Simulation summary

manganese titanate (011̄2) (R3̄) with a copper aluminum oxide (112̄0) (P6₃/mmc) overlayer by r²SCAN+rVV10 => work of interfacial separation 1.78 J/m^2, minimum distance across the interface d_min 1.78 Å, interface dipole potential step ΔV 0.0681 eV
aluminum nitride (112̄0) (P6₃mc) with a Pd₃S(001) (Cmcm) overlayer by r²SCAN+rVV10 (remark: this method failed a lab check: work of separation) => work of interfacial separation 1.69 J/m^2
interface of aluminum nitride with gallium nitride, coherently strained to (0001)-oriented GaN by HSE06 with spin–orbit coupling (remark: this method failed a lab check: barrier for holes) => valence band offset E_v(AlN) − E_v(GaN) -0.487 eV [measured: the interface of AlN with GaN: valence band offset 0.7 eV (in size, (0001) face)]
Cc Cu2SiSe3(010) on C2221 BaNb2O6(010) by r²SCAN+rVV10 => work of interfacial separation 0.893 J/m^2, minimum distance across the interface d_min 1.66 Å, interface dipole potential step ΔV 1.27 eV
Fm-3m Xe(100) on P42/mnm FeGa3(001) by r²SCAN+rVV10 => work of interfacial separation 0.161 J/m^2, minimum distance across the interface d_min 3.79 Å, interface dipole potential step ΔV -0.295 eV
disilicon dinitride oxide (110) (Cmc2₁) with an AlGaN₂(100) (Pmc2₁) [wurtzite (11-20)] overlayer, fit 2 by r²SCAN+rVV10 => work of interfacial separation 3.59 J/m^2, minimum distance across the interface d_min 1.73 Å, interface dipole potential step ΔV -0.332 eV
strontium metaantimonate (101̄2) (P3̄1m)/tantalum(V) nitride (110) (Cmcm) by r²SCAN+rVV10 with HSE06 band edges => valence band offset E_v(SrSb₂O₆) − E_v(Ta₃N₅) -2.14 eV, conduction band offset E_c(SrSb₂O₆) − E_c(Ta₃N₅) 0.483 eV
W6RuC7 (space group P63/mmc) by r2SCAN meta-GGA => G 284 GPa, Young's modulus of elasticity 687 GPa
lead telluride (110) (Fm3̄m) with an indium antimonide (110) (F4̄3m) overlayer, fit 2 by r²SCAN+rVV10 => work of interfacial separation 0.797 J/m^2, minimum distance across the interface d_min 2.91 Å, interface dipole potential step ΔV 0.210 eV
zinc-blende MgS by r2SCAN meta-GGA => bulk elastic modulus 60 GPa [measured: MgS (Fm-3m): bulk modulus 78.9 GPa (powder, high-pressure equation of state)]
Fm-3m SrSe(100) on P21/c As2Se3(010) by r²SCAN+rVV10 => work of interfacial separation 0.337 J/m^2, minimum distance across the interface d_min 3.19 Å, interface dipole potential step ΔV -0.339 eV
Pd₅B₂(100) (C2/c) on tungsten diselenide (0001) (P6₃/mmc) by r²SCAN+rVV10 with HSE06 band edges (remark: this method failed a lab check: a barrier's change between two metals on one substrate) => Schottky barrier to the conduction band 0.599 eV, Schottky barrier to the valence band 0.816 eV
indium fluoride (011̄2) (R3̄c)/silver aluminum telluride (101) (I4̄2d) by r²SCAN+rVV10 with HSE06 band edges => valence band offset E_v(InF₃) − E_v(AgAlTe₂) -5.81 eV, conduction band offset E_c(InF₃) − E_c(AgAlTe₂) -1.33 eV
calcium selenide (100) (Fm3̄m)/AlInP₂(100) (P4̄m2) [zincblende (110)] by r²SCAN+rVV10 with HSE06 band edges => valence band offset E_v(CaSe) − E_v(AlInP₂) -0.215 eV, conduction band offset E_c(CaSe) − E_c(AlInP₂) 0.445 eV
solid solution of arsenic in aluminum at a temperature of 600 K by r2SCAN meta-GGA => grain-boundary segregation free energy ΔG_seg -0.499 eV, most negative segregation energy -0.600 eV, change in crystal volume due to one solute atom 3.06 Å3
platinum(111) (Fm3̄m) on rubidium hexachlorotellurate (111) (Fm3̄m) by r²SCAN+rVV10 with HSE06 band edges (remark: this method failed a lab check: a barrier's change between two metals on one substrate) => Schottky barrier to the conduction band 1.03 eV, Schottky barrier to the valence band 2.04 eV